Simulation summary

PBE0 predicts that CuSiO3 [Pmma] (-2.4% biaxial strain in the (001) plane) (remark: not the ground state) has a calculated bandgap energy of 4.46 eV. In experiments on unstrained CuSiO3 (dehydrated dioptase, R-3), the band gap is 3.52 eV (powder, 300 K, UV-VIS reflectance). PET-OMat-S (machine-learned potential) gives Ge₂PbSi [Amm2, No. 38] (-1.6% uniaxial deformation along [100]) a V/N of 27.1 Å3/atom. GGA-PBEsol gives gamma′-tetracobalt nitride (-2% uniaxial deformation along [001]) a V/N of 9.8 Å3/atom. GGA-PBEsol predicts that CoF₆Tl [R3̄, No. 148] has a V/N of 13.6 Å3/atom. r²SCAN predicts that AuLiP₂Sr₂ [Pmm2, No. 25] has a V/N of 22.9 Å3/atom. LAK predicts that AlInPt [P4/nmm, No. 129] has a mean density of states in a window of roughly ±0.2 eV centred on EF of 0.370 states/eV per atom. PET-MAD-S 1.6 (machine-learned potential) predicts that Cu₂GeSTe₃Zn [Aem2, No. 39] has a G_VRH of 23.57 GPa, a polycrystalline Young's modulus (Hill) of 61.97 GPa, a highest Γ-point phonon frequency of the simulation cell of 304.6 cm-1, an energy relative to the ordered Cm structure of 25.28 meV atom⁻¹, an isotropic Poisson ratio (VRH) of 0.315 and a polycrystalline P-wave velocity of 3.927 km/s. HSE predicts that CaRh₂S₆ [P3̄1m, No. 162] has a calculated bandgap energy of 0.00 eV. GFN1-xTB (tight binding) predicts that C₇GeHf₂Si₆ [R3m, No. 160] has a mean density of states in a window of roughly ±0.4 eV centred on EF of 0.274 states/eV per atom. vdW-DF-cx predicts that GeIn₂ [Fm3̄m, No. 225] has a softest optical mode frequency at q = 0 (negative if unstable) of 92.98 cm-1. r²SCAN predicts that BiO₈SbSrZr [Cm, No. 8] has a reciprocal of the direction-averaged inverse hole effective mass of 2.658 m_0. PET-OMat-S (machine-learned potential) predicts that In3Al3P4As2 [P3m1] has a V/N of 24.4 Å3/atom.